Simulation summary

* AlB2-type NbB₂ (space group P6/mmm): r2SCAN meta-GGA average volume per atom 9.3 Å^3/atom
* Ti2HfC3 (space group I4/mmm): DFT-LDA average volume per atom 10.5 Å^3/atom
* SrAlSiH (space group P3m1), biaxially strained by -0.75% in the (0001) plane: PBEsol+D3(BJ) average volume per atom 17.4 Å^3/atom
* zinc-blende InP, -1.5% strain applied along the [001] axis: SCAN average volume per atom 25.4 Å^3/atom [experiment: unstrained InP (F-43m): volume = 25.03 Å³/atom (diffraction)]
* layered LiRhO₂ (space group R3̄m): DFT (PBEsol) average volume per atom 9.3 Å^3/atom
* hcp Tc (space group P63/mmc): DFT (PBE) average volume per atom 14.4 Å^3/atom [experiment: volume = 14.30 Å³/atom (diffraction)]
* Al₂BN₃ (space group I4̄m2): r2SCAN meta-GGA average volume per atom 8.8 Å^3/atom
* theta-TaN (space group P-6m2), +0.75% uniaxial strain along [1-100]: DFT (PBEsol) average volume per atom 10.7 Å^3/atom [experiment: unstrained TaN (P-6m2): volume = 10.78 Å³/atom (diffraction)]
* BaCu₂As₂ (space group I4/mmm): CHGNet 0.3.0 (machine-learned potential) average volume per atom 20.8 Å^3/atom
* ZrTiC₂ (space group P4/mmm): DFT-LDA average volume per atom 11.1 Å^3/atom
* MgPd₃ (space group I4/mmm): PET-MAD-S 1.6 (machine-learned potential) average volume per atom 15.3 Å^3/atom
* SiSn (space group Imm2): r2SCAN meta-GGA average volume per atom 28.6 Å^3/atom
* cubic BAs (space group F4̄3m), at 3 gigapascals: PET-OMat-S (machine-learned potential) average volume per atom 13.7 Å^3/atom [experiment: BAs (F-43m) at ambient pressure: volume = 13.63 Å³/atom (diffraction)]
* Pt6ZnSn (space group Fm-3m): PET-OMAD-S (machine-learned potential) average volume per atom 15.3 Å^3/atom
* LuAuGe (space group P6₃mc): DFT (PBE) average volume per atom 20.5 Å^3/atom [experiment: volume = 19.68 Å³/atom (diffraction)]
* zinc-blende GaAs (space group F4̄3m), at 3 gigapascals: Tersoff (force field) average volume per atom 21.7 Å^3/atom [experiment: GaAs (F-43m) at ambient pressure: volume = 22.59 Å³/atom (diffraction)]